First-principles data

face-centered cubic uranium metal (no spin) was studied in GGA-PBE, where its volume equals 21.7 Å³/atom. When U (Im-3m) is measured, the volume is 22.22 Å³/atom (diffraction). Within r2SCAN+rVV10, rhombohedral PbGeTe2 [R3m] is found to have a volume of 30.4 Å³/atom. Within r2SCAN+rVV10, rhombohedral LaInTe2 [R-3m] is found to have a volume of 36.6 Å³/atom. Within r2SCAN+rVV10, rhombohedral Rh3PbB2 [R-3m] is found to have a volume of 13.6 Å³/atom. Within r²SCAN, tetragonal Ru2ZnSi2 [I4/mmm] is found to have a volume of 13.0 Å³/atom. tetragonal BaScSn [P4/nmm] was studied in GGA-PBE, where its volume equals 34.5 Å³/atom. Within r2SCAN+rVV10, tetragonal NaLuTiO4 [P-42_1m] is found to have a volume of 12.1 Å³/atom. Within r2SCAN+rVV10, rhombohedral Cs3B2C6 [R-3m] is found to have a volume of 32.9 Å³/atom. tetragonal Be2SiAs2I2 [P-4m2] was studied in HSE06+D3, where its volume equals 22.8 Å³/atom. Within r²SCAN, TiGeSe [P4/nmm] is found to have a volume of 17.1 Å³/atom. Ni3Sb3Te [P3m1] was studied in r²SCAN, where its volume equals 19.7 Å³/atom. monoclinic YBi2TcO8 [C2/m] was studied in r²SCAN, where its volume equals 14.7 Å³/atom. Within r2SCAN+rVV10, rhombohedral Na6SrSnO6 [R3] is found to have a volume of 13.7 Å³/atom. Within r²SCAN, cubic perovskite potassium magnesium fluoride is found to have a volume of 12.5 Å³/atom. As measured, KMgF3 (Pm-3m) has a volume of 12.67 Å³/atom (diffraction). NaInSi2O6 pyroxene was studied in r2SCAN+rVV10, where its volume equals 11.5 Å³/atom. Measurements on NaInSi2O6 (C2/c) find a volume of 11.59 Å³/atom (diffraction). Within r²SCAN, orthorhombic Ac2Sn2O7 [Imma] is found to have a volume of 14.7 Å³/atom. tetragonal Ti2Os [I4/mmm] was studied in GGA-PBE, where its volume equals 15.5 Å³/atom. tetragonal CaRhSi [P4/nmm] was studied in r²SCAN, where its volume equals 19.5 Å³/atom. Within r²SCAN, orthorhombic HoNiAl4 [Cmcm] is found to have a volume of 16.9 Å³/atom. Within r2SCAN+rVV10, LaIrGe3 [I4mm] is found to have a volume of 19.8 Å³/atom. Within r²SCAN, tetragonal Mg2Rh2Al [P4/mmm] is found to have a volume of 15.4 Å³/atom. La2PO2 [P-1] was studied in r²SCAN, where its volume equals 21.8 Å³/atom. KCo3O6 [P-31m] was studied in r2SCAN+U, where its volume equals 13.0 Å³/atom. orthorhombic LiSr2PdH5 [Pmmm] was studied in r²SCAN, where its volume equals 12.5 Å³/atom.